Task: estimate the MACE-MPA-0 (machine-learned potential) result for hexagonal Al1 C2 Mg1 W4 [P$\bar{6}$m2, #187].
Answer: bulk modulus B$_{0}$ 149 GPa

Task: estimate the r²SCAN result for hexagonal Ge1 Ru3 Si2 Ti3 [P$\bar{6}$2m, #189].
Answer: cell volume per atom 14.5 Å3/atom

Q: What does LDA give for rhombohedral Rh5 Sn1 [R32, #155]?
A: The theoretical bandgap energy is 0.00 eV.

Q: What does r²SCAN give for orthorhombic At1 H4 N1 [Imm2, #44] (ε$_{biax}$ = +1% in the (001) plane)?
A: The cell volume per atom is 17.4 Å3/atom.

Measurements on In0.5Al0.5P (zincblende random alloy, F-43m) find a smallest direct gap of 2.6 eV (film, low-temperature optical absorption).
Task: estimate the DD-RSH-CAM result for InAlP2 [P-4m2] (+0.5% biaxial strain in the (110) plane).
Answer: theoretical bandgap energy 2.22 eV

Task: estimate the LDA result for tetragonal Pt1 Ta1 [P4/nmm, #129].
Answer: bulk modulus B$_{0}$ 268 GPa

Task: estimate the HSE06 result for Na3LuBr6 [R3] (on the lattice of Na3LuCl6).
Answer: lowest optical phonon frequency at Γ (imaginary shown as negative) 52.49 cm⁻¹

Task: estimate the r²SCAN result for tetragonal B2 N1 P1 [P$\bar{4}$m2, #115] (pressure: 4 GPa) (remark: without LO-TO splitting).
Answer: highest-frequency Γ mode without LO–TO splitting 1003 cm⁻¹